Simulation summary

With SCAN, we obtain for the (100) surface of Ga2Al3Sb5 [Imm2] (8.7 Å film) an IP of 4.91 eV. Calculations on the (0001) surface of beta-Si₃N₄ (film thickness 5.8 Å) with PW91 (remark: doubtful: it includes the strain energy of another functional's geometry) yield a surface energy σ of 2.61 J m-2. When Si3N4 (phase not stated) is measured, the mean surface energy is 1.8 J/m² (clean powder surface). With GGA-PBEsol, we obtain for As on the Ge site (As_Ge) in GeSi₃ [R3̄] (1 of 8 replaced) (remark: doubtful: it includes the strain energy of another functional's geometry) a ΔE_sub of 0.14 eV. With PET-OMAD-S (machine-learned potential), we obtain for neutral antisite W on the vanadium sublattice (W_V) in vanadium tungsten nitride VW₂N₃ [P6̄m2] (relative to the pure elements, supercell of 24 atoms) a ΔE_f of 2.46 eV. Calculations on the (112̄0) surface of C₃Si₅ [R3m] (film thickness 4.8 Å) with MACE-MPA-0 (machine-learned potential) yield a surface energy σ of 1.28 J m-2. Calculations on O on the C site (O_C) in titanium carbide Ti₂C [I4₁/amd] (1 of 8 replaced) with GGA-PBE (remark: doubtful: it includes the strain energy of another functional's geometry) yield a ΔE_sub of -3.19 eV. Calculations on the magnesium lead tin sulfide MgPb₄SnS₆ [P2/m] with GGA-PBE yield an atomic volume of 25.2 Å³/atom. Calculations on Sn₃S₄Se₂ [Cm] with vdW-DF-cx yield a calculated electronic band gap of 0.80 eV. With HSE, we obtain for the (112̄0) surface of Mg₂AsI [R3m] (film thickness 4.4 Å) an IP of 5.69 eV. Calculations on a sheet of NiGa2S4 [P-3m1] (1 layer) with PBE+D2 (remark: not the ground state) yield a calculated electronic band gap of 0.00 eV. When bulk NiGa2S4 (trigonal layered, P-3m1) is measured, the optical gap is 1.5 eV (single crystal, reflectance with Kramers-Kronig analysis). With PBE0@PBE, we obtain for the (112̄0) surface of Ga₂AlPAs₂ [P3m1] (film thickness 8.0 Å) a calculated min. direct gap of 2.881 eV. With PBE+D3(BJ), we obtain for a two-dimensional (2D) nanosheet of beta-GaS (1L nanosheet) a mean nearest-neighbour distance of 2.343 Å, a vertical distance between the top and bottom atoms of 4.642 Å and an a of 3.587 Å. Calculations on InGa₃PSb₃ [Pm] with vdW-DF-cx yield an electronic DOS in a window of about ±0.4 eV centered on the Fermi energy of 0.074 states/eV per atom and a ΔE_mix vs. Amm2 Ga₄PSb₃ and Amm2 In₄PSb₃ of 14.87 meV per atom. Calculations on neutral antisite Si on the C sublattice (Si_C) in 2H-SiC [P6₃mc] (calculated in a cell of 36 atoms) with GGA-PBEsol yield an average outward displacement of the defect's nearest neighbors of 0.255 Å and a largest displacement magnitude among host-lattice atoms of 0.274 Å. With MACE-MPA-0 (machine-learned potential), we obtain for the barium calcium lead oxide Ba₂CaPbO [P4/mmm] a shear modulus (VRH average) of 22.99 GPa, a Young's modulus (Voigt–Reuss–Hill average) of 57.70 GPa and a Γ-point frequency of the computational cell's topmost phonon branch of 171.9 cm-1. With GGA-PBEsol, we obtain for As substituting for Si in diamond cubic Si [Fd-3m] (1 in 54) an a of 5.435 Å, an average of the 4 shortest interatomic distances from the doping site of 2.426 Å and an atomic volume change ΔΩ/Ω_0 of -0.005 %.